Simulation summary

We ran HSE06 hybrid DFT on BaSr3In4As4 (space group I4mm) and found that its calculated VBM–CBM gap is 0.0 eV. When NbSeSH (space group #156) (3/3 superlattice) is calculated with r2SCAN+D3(BJ), the calculated VBM–CBM gap is 1.6 eV. When SnZnHf₄ (space group #129) (2/2 superlattice) is calculated with DFT-LDA, the calculated VBM–CBM gap is 0.0 eV. When RhAuS₂ (space group #13) is calculated with AM05 (remark: doubtful: the gap is so narrow that the bands may be crossed or inverted), the calculated VBM–CBM gap is 0.1 eV. We ran r2SCAN meta-GGA on GaIn₃TeSeS₂ (space group #6) (3/3 superlattice) and found that its calculated VBM–CBM gap is 1.0 eV. When Janus SnSeS (1/1 superlattice) is calculated with v2-sregTM, the calculated VBM–CBM gap is 1.2 eV. Experimentally, SnSeS (alloy, P-3m1) has a band gap of 1.59 eV (nanostructure, diffuse reflectance). We ran HSE06+D3(BJ) on HfZrSn2S8 (space group P2/m) (1 + 1 superlattice) and found that its calculated VBM–CBM gap is 0.9 eV. When GePbC (space group #109) is calculated with HSE06 hybrid DFT, the calculated VBM–CBM gap is 0.0 eV. When NbGaSrBaO₆ (space group #216) (1/1 superlattice) is calculated with HSE06 hybrid DFT, the calculated VBM–CBM gap is 5.0 eV. When Rh₅Cr (space group #123) is calculated with r2SCAN meta-GGA, the calculated VBM–CBM gap is 0.0 eV. When TaW (space group Pm-3m) is calculated with DFT (PBEsol), the calculated VBM–CBM gap is 0.0 eV. We ran HSE06 hybrid DFT on rocksalt MgO and found that its calculated VBM–CBM gap is 6.6 eV. In the lab, MgO (Fm-3m) shows a band gap of 7.7 eV (rock salt). We ran rMS-RPBEl on Ti2ON (space group P4/mmm) and found that its calculated VBM–CBM gap is 0.0 eV. When ZnMn₄Hf (space group #216) is calculated with HSE03, the calculated VBM–CBM gap is 0.0 eV. We ran M11 on AgC2N3 (space group Cmcm) and found that its calculated VBM–CBM gap is 9.2 eV. We ran r2SCAN meta-GGA on TiBaO₃ (space group #38) and found that its calculated VBM–CBM gap is 2.6 eV. In experiments on TiBaO3 (tetragonal, P4mm), the band gap is 3.3 eV. We ran HSE06 hybrid DFT on TiCo2Pt (space group P4/mmm) (remark: doubtful) and found that its calculated VBM–CBM gap is 0.0 eV. When low cristobalite (SiO₂) is calculated with DD-RSH-CAM, the calculated VBM–CBM gap is 10.8 eV. Experiment gives SiO2 (amorphous, fused silica) a band gap of 9.0 eV (298 K). When PdNiCo₂Hf₄ (space group #25) (1/1 superlattice) is calculated with HSE06 hybrid DFT, the calculated VBM–CBM gap is 0.0 eV. We ran DFT-LDA on SnHg₂GeAs₂P₂ (space group #5) (1/1 superlattice) and found that its calculated VBM–CBM gap is 0.0 eV. When ordered Rb₀.₅K₀.₅O (space group #12) (2/2 superlattice) is calculated with PBE0, the calculated VBM–CBM gap is 4.6 eV. When B2 FeCo is calculated with PBEsol+SOC, the calculated VBM–CBM gap is 0.0 eV. Experiment gives FeCo (phase not stated) a band gap of 0 eV (metallic, no gap). When BGe₂As (space group #122) is calculated with HSE06 hybrid DFT, the calculated VBM–CBM gap is 0.7 eV. When SnCa₆GeO₂ (space group #51) (2/2 superlattice) is calculated with HSE06 hybrid DFT (remark: doubtful), the calculated VBM–CBM gap is 0.5 eV. When NaAgCdSeS (space group P3m1) (2 + 2 superlattice) is calculated with CAM-B3LYP, the calculated VBM–CBM gap is 3.3 eV. When AsTeS₂ (space group #1) is calculated with DFT (PBEsol), the calculated VBM–CBM gap is 0.7 eV. When Ga2AlBP3Sb (space group P3m1) (2 + 2 superlattice) is calculated with DFT (PBEsol), the calculated VBM–CBM gap is 0.0 eV. We ran HSE03 on a nanosheet of InSb₂Se (two monolayers in the same orientation, antimony above indium) and found that its calculated VBM–CBM gap is 0.0 eV. We ran HSEsol on TiTaRuNi3 (space group R3m) and found that its calculated VBM–CBM gap is 0.0 eV. We ran DFT (PBEsol) on CuNaBrI (space group #156) and found that its calculated VBM–CBM gap is 1.3 eV. When AuAgPt₆ (space group #123) (3/3 superlattice) is calculated with DFT (PBEsol), the calculated VBM–CBM gap is 0.0 eV. We ran SCAN on Pb₂Ag₂La (space group #139) and found that its calculated VBM–CBM gap is 0.0 eV.